Simulation summary

Task: estimate the r2SCAN result for L12 USn3 (remark: not the ground state; doubtful).
Answer: mean atomic volume 26 Å³/atom
Experimentally, USn3 (Pm-3m) has a volume of 24.49 Å³/atom (diffraction).

Task: estimate the r2SCAN result for the magnesium manganese oxide Mg7MnO8 (P4/mmm).
Answer: largest on-site spin moment 4.500 Bohr magnetons

Q: What does PBEsol give for Zr5Ga6 (Cmmm)?
A: The formation enthalpy is -0.6 eV/atom.

Task: estimate the PBEsol result for the titanium indium nitride Ti3InN (Pm-3m).
Answer: mean atomic volume 14 Å³/atom

Q: What does PET-OMat-S (machine-learned potential) give for IrNiCuAl intermetallic (Pmmm) (remark: without LO-TO splitting)?
A: The highest-frequency Γ mode without LO–TO splitting is 321 1/cm.

Q: What does MACE-MPA-0 (machine-learned potential) give for the barium gold bismuth sulfide BaAuBiS3 (P2_1/m)?
A: The formation enthalpy is -0.8 eV/atom.

Q: What does PBEsol give for the scandium iron oxide ScFeO3 (R-3c)?
A: The DOS within ~0.2 eV of E_F is 0.535 states/eV per atom, the spin polarization around the Fermi energy is -98.74 % and the largest on-site spin moment is 0.872 Bohr magnetons.
In experiments on ScFeO3 (R3c), the ordered moment is 3.71 μB (for Fe, 5 K, neutron powder diffraction).

Q: What does vdW-DF3-opt1 give for PtCu intermetallic (Cmmm)?
A: The computed E_g is 0.0 eV.

Task: estimate the PBEsol result for CsSbN2 (Fd-3m).
Answer: formation enthalpy 0.3 eV/atom

Task: estimate the HSE06 result for CdMg5S6 (P3m1).
Answer: computed E_g 3.4 eV

Task: estimate the optB88-vdW result for cubic spinel CdIn2O4 (pressure: 4 GPa).
Answer: computed E_g (direct) 1.187 eV

Q: What does GFN1-xTB (tight binding) give for B7NAs6 (I-4m2)?
A: The hole effective mass (harmonic mean over directions) is 0.253 m_e.

Q: What does PET-OMat-S (machine-learned potential) give for Cr3Ni5 intermetallic (Cmmm) (remark: without LO-TO splitting)?
A: The highest-frequency Γ mode without LO–TO splitting is 282 1/cm.

Q: What does SG4 give for Ba2TeSe2 (I4/mmm)?
A: The computed E_g (direct) is 1.393 eV.

Task: estimate the PET-OMAD-S (machine-learned potential) result for GeSi4C2 (R3m) (+1.5% biaxial strain in the (0001) plane).
Answer: strain energy 4.288 meV per atom and average in-plane stress (σ_xx + σ_yy)/2 (tensile > 0) 3.089 GPa

Task: estimate the PBEsol+DMFT result for the barium nickel chloride BaNiCl6 (R-3m).
Answer: computed E_g 0.6 eV

Q: What does r2SCAN give for BaIrGeO6 (P312)?
A: The magnetic moment per atom is 0.3 μ_B/atom.

Q: What does PBEsol give for ordered In0.75Ga0.25As (Amm2) (+4.5% isotropic strain within the (001) plane)?
A: The computed E_g is 0.0 eV.
Experiment gives unstrained In0.75Ga0.25As (alloy, F-43m) a band gap of 0.57 eV (12 K, band-to-band photoluminescence peak).

Q: What does MACE-MPA-0 (machine-learned potential) give for the hafnium cobalt boride Hf2Co6B (Fm-3m) (+0.75% isotropic strain within the (001) plane)?
A: The mean atomic volume is 12 Å³/atom.

Q: What does PET-OMat-S (machine-learned potential) give for LaRhSiP (P4/nmm)?
A: The bulk elastic modulus is 98 GPa.

Q: What does r2SCAN give for the gold aluminum selenide AuAlSe2 (I-42d) (remark: without LO-TO splitting)?
A: The highest-frequency Γ mode without LO–TO splitting is 351 1/cm.

Task: estimate the PBEsol+DMFT result for Y3AgPd2Si2Ge (Amm2).
Answer: largest long-lived d-shell local moment in the paramagnetic state 0.034 Bohr magnetons, max. instantaneous d moment 0.768 Bohr magnetons and mass enhancement factor 1.011

Q: What does EAM (force field) give for TaMo intermetallic (C2/m)?
A: The mean atomic volume is 17 Å³/atom.

Q: What does PBEsol give for CoPt2Pd5 intermetallic (I4/mmm) (ferromagnetically ordered)?
A: The magnetic moment per atom is 0.5 μ_B/atom.

Task: estimate the PBEsol result for Si4SO7 (R3).
Answer: computed E_g (direct) 2.845 eV

Q: What does PET-OMat-S (machine-learned potential) give for the scandium bismuth sulfide ScBiS (P4/nmm) (remark: without LO-TO splitting)?
A: The highest-frequency Γ mode without LO–TO splitting is 298 1/cm.

Q: What does PBEsol give for C40 CrSi2 (under uniaxial strain of +1% in the [0001] direction)?
A: The computed E_g (direct) is 0.551 eV.
In experiments on unstrained CrSi2 (P6222), the smallest direct gap is 0.67 eV (optical absorption).

Task: estimate the HISS result for Ru4CoAu4 (I4/mmm) (-2.4% biaxial strain in the (100) plane) (remark: doubtful).
Answer: mean atomic volume 16 Å³/atom

Q: What does MACE-MPA-0 (machine-learned potential) give for TiPdGeSi (Pmn2_1) (remark: doubtful: it relaxed to a cell whose proportions differ from the given one's by over 8%; without LO-TO splitting)?
A: The highest-frequency Γ mode without LO–TO splitting is 253 1/cm.

Q: What does LDA give for the niobium molybdenum chromium nitride NbMo2CrN4 (P3m1) (P3m1 chemical order, 14% hetero-pairs)?
A: The DOS within ~0.4 eV of E_F is 0.561 states/eV per atom.

Task: estimate the LDA result for Ti2TaMo5 intermetallic (P4/mmm) (remark: doubtful: it includes the strain energy of another functional's geometry).
Answer: energy relative to the ordered I4/mmm structure -2.230 meV per atom

Q: What does r2SCAN give for BaSbTe2F (P4/mmm)?
A: The C33 is 108.7 GPa, the C44 is 14.01 GPa, the ν_VRH is 0.281, the speed of sound (longitudinal, polycrystalline) is 3.780 km s⁻¹, the v_t (polycrystal) is 2.088 km s⁻¹ and the Debye temperature derived from elastic moduli is 219.1 K.